[Boltzmann equation in r2SCAN] ScSbO4 in P21/c, temperature: 300: mean lattice thermal conductivity at 300 K by the Boltzmann equation in r2SCAN = 21.80 W/(m K), lattice thermal conductivity in its worst direction at 300 K by the Boltzmann equation in r2SCAN = 20.43 W/(m K), ratio of the best direction's lattice thermal conductivity to the worst's at 300 K by the Boltzmann equation in r2SCAN = 1.20, mean width of the phonons, as a share of their frequency, at 300 K by the Boltzmann equation in r2SCAN = 1.06 %, share of the lattice thermal conductivity that is tunnelling between modes at 300 K by the Boltzmann equation in r2SCAN = 1.51 %
[Boltzmann equation in r2SCAN] CoAl(BO₃)₂ in R32, No. 155, temperature: 300, grain: 20: mean lattice thermal conductivity at 300 K by the Boltzmann equation in r2SCAN = 40.04 W/(m K), lattice thermal conductivity in its worst direction at 300 K by the Boltzmann equation in r2SCAN = 34.93 W/(m K), ratio of the best direction's lattice thermal conductivity to the worst's at 300 K by the Boltzmann equation in r2SCAN = 1.22, mean width of the phonons, as a share of their frequency, at 300 K by the Boltzmann equation in r2SCAN = 0.49 %, share of the lattice thermal conductivity that is tunnelling between modes at 300 K by the Boltzmann equation in r2SCAN = 1.30 %, mean lattice thermal conductivity in r2SCAN at 300 K in grains of 20 nm = 10.9 W/(m K)
[Boltzmann equation in r2SCAN+rVV10] ordered Sn₀.₇₅Ge₀.₂₅Se in Pm, No. 6, temperature: 300: mean lattice thermal conductivity at 300 K by the Boltzmann equation in r2SCAN = 1.72 W/(m K), lattice thermal conductivity in its worst direction at 300 K by the Boltzmann equation in r2SCAN = 0.79 W/(m K), ratio of the best direction's lattice thermal conductivity to the worst's at 300 K by the Boltzmann equation in r2SCAN = 3.87, mean width of the phonons, as a share of their frequency, at 300 K by the Boltzmann equation in r2SCAN = 1.75 %, share of the lattice thermal conductivity that is tunnelling between modes at 300 K by the Boltzmann equation in r2SCAN = 4.91 %
[Boltzmann equation in r2SCAN] Y₄C₃ in I-43d, No. 220, temperature: 300: mean lattice thermal conductivity at 300 K by the Boltzmann equation in r2SCAN = 3.89 W/(m K), lattice thermal conductivity in its worst direction at 300 K by the Boltzmann equation in r2SCAN = 3.89 W/(m K), ratio of the best direction's lattice thermal conductivity to the worst's at 300 K by the Boltzmann equation in r2SCAN = 1.00, mean width of the phonons, as a share of their frequency, at 300 K by the Boltzmann equation in r2SCAN = 2.19 %, share of the lattice thermal conductivity that is tunnelling between modes at 300 K by the Boltzmann equation in r2SCAN = 15.76 %
[Boltzmann equation in r2SCAN+rVV10] WRe₂Te₄ in P-1, No. 2, temperature: 300: mean lattice thermal conductivity at 300 K by the Boltzmann equation in r2SCAN = 6.43 W/(m K), lattice thermal conductivity in its worst direction at 300 K by the Boltzmann equation in r2SCAN = 6.15 W/(m K), ratio of the best direction's lattice thermal conductivity to the worst's at 300 K by the Boltzmann equation in r2SCAN = 1.10, mean width of the phonons, as a share of their frequency, at 300 K by the Boltzmann equation in r2SCAN = 0.53 %, share of the lattice thermal conductivity that is tunnelling between modes at 300 K by the Boltzmann equation in r2SCAN = 0.83 %
[Boltzmann equation in r2SCAN+D4] Ge₂Si₄As in P-3m1, No. 164, temperature: 300: mean lattice thermal conductivity at 300 K by the Boltzmann equation in r2SCAN = 32.81 W/(m K), lattice thermal conductivity in r2SCAN with dispersion forces at 300 K in the worst direction = 3.57 W/(m K), ratio of the best direction's lattice thermal conductivity to the worst's at 300 K by the Boltzmann equation in r2SCAN = 13.28, mean width of the phonons, as a share of their frequency, in r2SCAN with dispersion forces at 300 K = 0.3 %, share of the lattice thermal conductivity that is tunnelling between modes at 300 K by the Boltzmann equation in r2SCAN = 0.36 %
[Boltzmann equation in r2SCAN+rVV10] Te₅S in C2, No. 5, temperature: 300 (remark: relaxed again to a b axis 7% shorter than its try's): mean lattice thermal conductivity at 300 K by the Boltzmann equation in r2SCAN = 1.40 W/(m K), lattice thermal conductivity in its worst direction at 300 K by the Boltzmann equation in r2SCAN = 0.94 W/(m K), ratio of the best direction's lattice thermal conductivity to the worst's at 300 K by the Boltzmann equation in r2SCAN = 2.15, mean width of the phonons, as a share of their frequency, at 300 K by the Boltzmann equation in r2SCAN = 2.39 %, share of the lattice thermal conductivity that is tunnelling between modes at 300 K by the Boltzmann equation in r2SCAN = 4.70 %
[Boltzmann equation in r2SCAN] ordered Ta₁.₅Nb₀.₅O₃ in P-1, No. 2, temperature: 300, grain: 50: mean lattice thermal conductivity at 300 K by the Boltzmann equation in r2SCAN = 13.53 W/(m K), lattice thermal conductivity in its worst direction at 300 K by the Boltzmann equation in r2SCAN = 12.71 W/(m K), ratio of the best direction's lattice thermal conductivity to the worst's at 300 K by the Boltzmann equation in r2SCAN = 1.11, mean width of the phonons, as a share of their frequency, at 300 K by the Boltzmann equation in r2SCAN = 0.78 %, share of the lattice thermal conductivity that is tunnelling between modes at 300 K by the Boltzmann equation in r2SCAN = 1.17 %, mean lattice thermal conductivity in r2SCAN at 300 K in grains of 50 nm = 4.5 W/(m K)
[Boltzmann equation in r2SCAN+rVV10] CuHg₂GaTe₄ in Pmn2₁, No. 31, temperature: 300: mean lattice thermal conductivity at 300 K by the Boltzmann equation in r2SCAN = 1.04 W/(m K), lattice thermal conductivity in its worst direction at 300 K by the Boltzmann equation in r2SCAN = 0.81 W/(m K), ratio of the best direction's lattice thermal conductivity to the worst's at 300 K by the Boltzmann equation in r2SCAN = 1.59, mean width of the phonons, as a share of their frequency, in r2SCAN with dispersion forces at 300 K = 4.4 %, share of the lattice thermal conductivity that is tunnelling between modes at 300 K by the Boltzmann equation in r2SCAN = 8.47 %
[Boltzmann equation in r2SCAN] NaAlSi₇P₂ in P2₁/m, No. 11, temperature: 300: mean lattice thermal conductivity at 300 K by the Boltzmann equation in r2SCAN = 9.97 W/(m K), mean width of the phonons, as a share of their frequency, in r2SCAN at 300 K = 0.7 %, share of the lattice thermal conductivity that is tunnelling between modes at 300 K by the Boltzmann equation in r2SCAN = 6.80 %
[Boltzmann equation in r2SCAN] Na₃CaCrRe₃B₈P₁₆ in R3m, No. 160, temperature: 300: mean lattice thermal conductivity at 300 K by the Boltzmann equation in r2SCAN = 15.92 W/(m K), lattice thermal conductivity in r2SCAN at 300 K in the worst direction = 4.28 W/(m K), ratio of the lattice thermal conductivity in r2SCAN at 300 K in the best direction to that in the worst = 5.1, mean width of the phonons, as a share of their frequency, in r2SCAN at 300 K = 0.4 %
[Boltzmann equation in r2SCAN+rVV10] CsNa3Ga4Sb16 in Pm, temperature: 300: mean lattice thermal conductivity at 300 K by the Boltzmann equation in r2SCAN = 0.52 W/(m K), lattice thermal conductivity in its worst direction at 300 K by the Boltzmann equation in r2SCAN = 0.26 W/(m K), ratio of the best direction's lattice thermal conductivity to the worst's at 300 K by the Boltzmann equation in r2SCAN = 3.75, mean width of the phonons, as a share of their frequency, at 300 K by the Boltzmann equation in r2SCAN = 5.33 %, share of the lattice thermal conductivity that is tunnelling between modes at 300 K by the Boltzmann equation in r2SCAN = 26.85 %
[Boltzmann equation in r2SCAN+rVV10] GeTe₂O₈ in C2/m, No. 12, temperature: 300: mean lattice thermal conductivity at 300 K by the Boltzmann equation in r2SCAN = 12.99 W/(m K), lattice thermal conductivity in r2SCAN with dispersion forces at 300 K in the worst direction = 2.36 W/(m K), ratio of the best direction's lattice thermal conductivity to the worst's at 300 K by the Boltzmann equation in r2SCAN = 9.33, mean width of the phonons, as a share of their frequency, in r2SCAN with dispersion forces at 300 K = 1.7 %, share of the lattice thermal conductivity that is tunnelling between modes at 300 K by the Boltzmann equation in r2SCAN = 2.00 %
[Boltzmann equation in r2SCAN] Rb2GaAlSn4 in P21, temperature: 300: mean lattice thermal conductivity at 300 K by the Boltzmann equation in r2SCAN = 0.88 W/(m K), lattice thermal conductivity in its worst direction at 300 K by the Boltzmann equation in r2SCAN = 0.70 W/(m K), ratio of the best direction's lattice thermal conductivity to the worst's at 300 K by the Boltzmann equation in r2SCAN = 1.40, mean width of the phonons, as a share of their frequency, at 300 K by the Boltzmann equation in r2SCAN = 2.98 %, share of the lattice thermal conductivity that is tunnelling between modes at 300 K by the Boltzmann equation in r2SCAN = 15.25 %
[Boltzmann equation in r2SCAN] wurtzite ZnS in P63mc, temperature: 300: mean lattice thermal conductivity at 300 K by the Boltzmann equation in r2SCAN = 36.49 W/(m K), lattice thermal conductivity in r2SCAN at 300 K in the worst direction = 36.1 W/(m K), ratio of the best direction's lattice thermal conductivity to the worst's at 300 K by the Boltzmann equation in r2SCAN = 1.04, mean width of the phonons, as a share of their frequency, at 300 K by the Boltzmann equation in r2SCAN = 1.84 %, share of the lattice thermal conductivity that is tunnelling between modes at 300 K by the Boltzmann equation in r2SCAN = 0.20 % [observed: ZnS (F-43m): thermal conductivity 27 W/(m K) (300 K)]
[Boltzmann equation in r2SCAN] ZnBeS2 in I-42d, temperature: 300: mean lattice thermal conductivity at 300 K by the Boltzmann equation in r2SCAN = 21.14 W/(m K), lattice thermal conductivity in r2SCAN at 300 K in the worst direction = 21.0 W/(m K), ratio of the best direction's lattice thermal conductivity to the worst's at 300 K by the Boltzmann equation in r2SCAN = 1.01, mean width of the phonons, as a share of their frequency, at 300 K by the Boltzmann equation in r2SCAN = 0.60 %, share of the lattice thermal conductivity that is tunnelling between modes at 300 K by the Boltzmann equation in r2SCAN = 1.00 %
[Boltzmann equation in r2SCAN] WO₃ in P6, No. 168, temperature: 300: mean lattice thermal conductivity at 300 K by the Boltzmann equation in r2SCAN = 3.78 W/(m K), lattice thermal conductivity in its worst direction at 300 K by the Boltzmann equation in r2SCAN = 1.94 W/(m K), ratio of the best direction's lattice thermal conductivity to the worst's at 300 K by the Boltzmann equation in r2SCAN = 3.83, mean width of the phonons, as a share of their frequency, at 300 K by the Boltzmann equation in r2SCAN = 2.66 %, share of the lattice thermal conductivity that is tunnelling between modes at 300 K by the Boltzmann equation in r2SCAN = 21.48 %
[Boltzmann equation in r2SCAN+rVV10] AuAlSnTe4 in I-4, temperature: 300: mean lattice thermal conductivity at 300 K by the Boltzmann equation in r2SCAN = 0.88 W/(m K), lattice thermal conductivity in its worst direction at 300 K by the Boltzmann equation in r2SCAN = 0.76 W/(m K), ratio of the best direction's lattice thermal conductivity to the worst's at 300 K by the Boltzmann equation in r2SCAN = 1.24, mean width of the phonons, as a share of their frequency, at 300 K by the Boltzmann equation in r2SCAN = 3.07 %, share of the lattice thermal conductivity that is tunnelling between modes at 300 K by the Boltzmann equation in r2SCAN = 6.04 %
[Boltzmann equation in r2SCAN] R-Nb₂O₅, temperature: 300: mean lattice thermal conductivity at 300 K by the Boltzmann equation in r2SCAN = 9.42 W/(m K), lattice thermal conductivity in r2SCAN at 300 K in the worst direction = 7.06 W/(m K), ratio of the lattice thermal conductivity in r2SCAN at 300 K in the best direction to that in the worst = 1.5, mean width of the phonons, as a share of their frequency, in r2SCAN at 300 K = 2.6 %, share of the lattice thermal conductivity that is tunnelling between modes at 300 K by the Boltzmann equation in r2SCAN = 4.00 % [observed: Nb2O5 (amorphous): thermal conductivity 1.1 W/(m K) (film, 298 K, after heating to 500 C, picosecond thermoreflectance)]
[Boltzmann equation in r2SCAN] CrSiP2ON5 in Cm, temperature: 300, grain: 20 (remark: without scattering by spins): mean lattice thermal conductivity at 300 K by the Boltzmann equation in r2SCAN = 58.36 W/(m K), lattice thermal conductivity in its worst direction at 300 K by the Boltzmann equation in r2SCAN = 32.79 W/(m K), ratio of the best direction's lattice thermal conductivity to the worst's at 300 K by the Boltzmann equation in r2SCAN = 2.58, mean lattice thermal conductivity in r2SCAN at 300 K in grains of 20 nm = 12.1 W/(m K)
[Boltzmann equation in r2SCAN] KAuAl2Te4 in I41/acd, temperature: 300: mean lattice thermal conductivity at 300 K by the Boltzmann equation in r2SCAN = 0.30 W/(m K), lattice thermal conductivity in its worst direction at 300 K by the Boltzmann equation in r2SCAN = 0.27 W/(m K), ratio of the best direction's lattice thermal conductivity to the worst's at 300 K by the Boltzmann equation in r2SCAN = 1.41, mean width of the phonons, as a share of their frequency, in r2SCAN at 300 K = 7.3 %, share of the lattice thermal conductivity that is tunnelling between modes in r2SCAN at 300 K = 61 %
[Boltzmann equation in r2SCAN] HgAs₂ in P4₃2₁2, No. 96, temperature: 300: mean lattice thermal conductivity at 300 K by the Boltzmann equation in r2SCAN = 1.33 W/(m K), lattice thermal conductivity in its worst direction at 300 K by the Boltzmann equation in r2SCAN = 1.29 W/(m K), ratio of the best direction's lattice thermal conductivity to the worst's at 300 K by the Boltzmann equation in r2SCAN = 1.10, mean width of the phonons, as a share of their frequency, at 300 K by the Boltzmann equation in r2SCAN = 1.47 %, share of the lattice thermal conductivity that is tunnelling between modes at 300 K by the Boltzmann equation in r2SCAN = 3.74 %
[Boltzmann equation in r2SCAN+rVV10] Ag₃TaTe₄ in P-43m, No. 215, temperature: 300: mean lattice thermal conductivity at 300 K by the Boltzmann equation in r2SCAN = 2.24 W/(m K), lattice thermal conductivity in its worst direction at 300 K by the Boltzmann equation in r2SCAN = 2.24 W/(m K), ratio of the best direction's lattice thermal conductivity to the worst's at 300 K by the Boltzmann equation in r2SCAN = 1.00, mean width of the phonons, as a share of their frequency, at 300 K by the Boltzmann equation in r2SCAN = 2.18 %, share of the lattice thermal conductivity that is tunnelling between modes at 300 K by the Boltzmann equation in r2SCAN = 2.30 %
[Boltzmann equation in r2SCAN] BeAl₂O₄ in R-3, No. 148, temperature: 300: mean lattice thermal conductivity at 300 K by the Boltzmann equation in r2SCAN = 36.74 W/(m K), lattice thermal conductivity in its worst direction at 300 K by the Boltzmann equation in r2SCAN = 30.20 W/(m K), ratio of the best direction's lattice thermal conductivity to the worst's at 300 K by the Boltzmann equation in r2SCAN = 1.65, mean width of the phonons, as a share of their frequency, at 300 K by the Boltzmann equation in r2SCAN = 0.40 %, share of the lattice thermal conductivity that is tunnelling between modes at 300 K by the Boltzmann equation in r2SCAN = 2.64 % [observed: BeAl2O4 (alexandrite, Pnma): thermal conductivity 0.23 W/(cm K) (300 K)]
[Boltzmann equation in r2SCAN] BeAlSiO3N in P21/m, temperature: 300, grain: 20: mean lattice thermal conductivity at 300 K by the Boltzmann equation in r2SCAN = 78.33 W/(m K), lattice thermal conductivity in its worst direction at 300 K by the Boltzmann equation in r2SCAN = 53.44 W/(m K), ratio of the best direction's lattice thermal conductivity to the worst's at 300 K by the Boltzmann equation in r2SCAN = 2.33, mean width of the phonons, as a share of their frequency, at 300 K by the Boltzmann equation in r2SCAN = 0.36 %, share of the lattice thermal conductivity that is tunnelling between modes at 300 K by the Boltzmann equation in r2SCAN = 0.31 %, mean lattice thermal conductivity in r2SCAN at 300 K in grains of 20 nm = 17.5 W/(m K)
[Boltzmann equation in r2SCAN] MgAs₂O₆ in P-31m, No. 162, temperature: 300: mean lattice thermal conductivity at 300 K by the Boltzmann equation in r2SCAN = 19.65 W/(m K), lattice thermal conductivity in r2SCAN at 300 K in the worst direction = 9.40 W/(m K), ratio of the best direction's lattice thermal conductivity to the worst's at 300 K by the Boltzmann equation in r2SCAN = 2.64, mean width of the phonons, as a share of their frequency, at 300 K by the Boltzmann equation in r2SCAN = 0.90 %, share of the lattice thermal conductivity that is tunnelling between modes at 300 K by the Boltzmann equation in r2SCAN = 1.45 %
[Boltzmann equation in r2SCAN] BeSiB₂O₆ in Fdd2, No. 43, temperature: 300, grain: 20: mean lattice thermal conductivity at 300 K by the Boltzmann equation in r2SCAN = 44.87 W/(m K), lattice thermal conductivity in its worst direction at 300 K by the Boltzmann equation in r2SCAN = 41.52 W/(m K), ratio of the best direction's lattice thermal conductivity to the worst's at 300 K by the Boltzmann equation in r2SCAN = 1.16, mean width of the phonons, as a share of their frequency, at 300 K by the Boltzmann equation in r2SCAN = 0.49 %, share of the lattice thermal conductivity that is tunnelling between modes at 300 K by the Boltzmann equation in r2SCAN = 1.51 %, mean lattice thermal conductivity in r2SCAN at 300 K in grains of 20 nm = 10.0 W/(m K)
[Boltzmann equation in r2SCAN] HfO2 in Pbca, temperature: 300: mean lattice thermal conductivity at 300 K by the Boltzmann equation in r2SCAN = 10.79 W/(m K), lattice thermal conductivity in r2SCAN at 300 K in the worst direction = 9.90 W/(m K), ratio of the best direction's lattice thermal conductivity to the worst's at 300 K by the Boltzmann equation in r2SCAN = 1.18, mean width of the phonons, as a share of their frequency, at 300 K by the Boltzmann equation in r2SCAN = 1.49 %, share of the lattice thermal conductivity that is tunnelling between modes at 300 K by the Boltzmann equation in r2SCAN = 4.55 % [observed: HfO2 (phase not stated): thermal conductivity 1.14 W/(m K) (298 to 698 K)]
[Boltzmann equation in r2SCAN+rVV10] TlCuHfTe₃ in P2₁/m, No. 11, temperature: 300: mean lattice thermal conductivity at 300 K by the Boltzmann equation in r2SCAN = 0.53 W/(m K), lattice thermal conductivity in its worst direction at 300 K by the Boltzmann equation in r2SCAN = 0.24 W/(m K), ratio of the best direction's lattice thermal conductivity to the worst's at 300 K by the Boltzmann equation in r2SCAN = 3.52, mean width of the phonons, as a share of their frequency, at 300 K by the Boltzmann equation in r2SCAN = 4.40 %, share of the lattice thermal conductivity that is tunnelling between modes at 300 K by the Boltzmann equation in r2SCAN = 20.12 %
[Boltzmann equation in r2SCAN+rVV10] Bi₄CoRh₃Te₄ in R3, No. 146, temperature: 300: mean lattice thermal conductivity at 300 K by the Boltzmann equation in r2SCAN = 9.80 W/(m K), lattice thermal conductivity in its worst direction at 300 K by the Boltzmann equation in r2SCAN = 9.57 W/(m K), ratio of the best direction's lattice thermal conductivity to the worst's at 300 K by the Boltzmann equation in r2SCAN = 1.07, mean width of the phonons, as a share of their frequency, at 300 K by the Boltzmann equation in r2SCAN = 0.52 %, share of the lattice thermal conductivity that is tunnelling between modes at 300 K by the Boltzmann equation in r2SCAN = 0.66 %
[Boltzmann equation in r2SCAN] CaMg₂N₂ in P-3m1, No. 164, temperature: 300, grain: 20: mean lattice thermal conductivity at 300 K by the Boltzmann equation in r2SCAN = 15.58 W/(m K), lattice thermal conductivity in its worst direction at 300 K by the Boltzmann equation in r2SCAN = 13.26 W/(m K), ratio of the best direction's lattice thermal conductivity to the worst's at 300 K by the Boltzmann equation in r2SCAN = 1.26, mean width of the phonons, as a share of their frequency, at 300 K by the Boltzmann equation in r2SCAN = 1.57 %, share of the lattice thermal conductivity that is tunnelling between modes at 300 K by the Boltzmann equation in r2SCAN = 1.99 %, mean lattice thermal conductivity in r2SCAN at 300 K in grains of 20 nm = 7 W/(m K)
[Boltzmann equation in r2SCAN+rVV10] WSiP₃ in P3m1, No. 156, temperature: 300: mean lattice thermal conductivity at 300 K by the Boltzmann equation in r2SCAN = 59.25 W/(m K), lattice thermal conductivity in its worst direction at 300 K by the Boltzmann equation in r2SCAN = 2.41 W/(m K), ratio of the lattice thermal conductivity in r2SCAN with dispersion forces at 300 K in the best direction to that in the worst = 36.4, mean width of the phonons, as a share of their frequency, in r2SCAN with dispersion forces at 300 K = 0.2 %, share of the lattice thermal conductivity that is tunnelling between modes at 300 K by the Boltzmann equation in r2SCAN = 0.00 %